Within r²SCAN, ScTi2VO6 (space group R3) (R3 order with 25% unlike pairs) is found to have an average volume per atom of 11 Å³/atom. Within MACE-MPA-0 (machine-learned potential), KLaSSe (space group R3m) is found to have an average volume per atom of 31 Å³/atom. Within HSE06+D3, PbRuO3 (space group P2_1/m) (at 8 GPa) is found to have a longest Pb–neighbour distance in the first coordination sphere of 2.406 Å and a relative change in volume ΔV/V0 of -7.277 %. Within GGA-PBEsol, GaAsO4 (gallium arsenate) (space group C222_1) is found to have an average volume per atom of 15 Å³/atom. Experiment gives GaAsO4 (P3121) a volume of 13.63 Å³/atom (293 K, diffraction).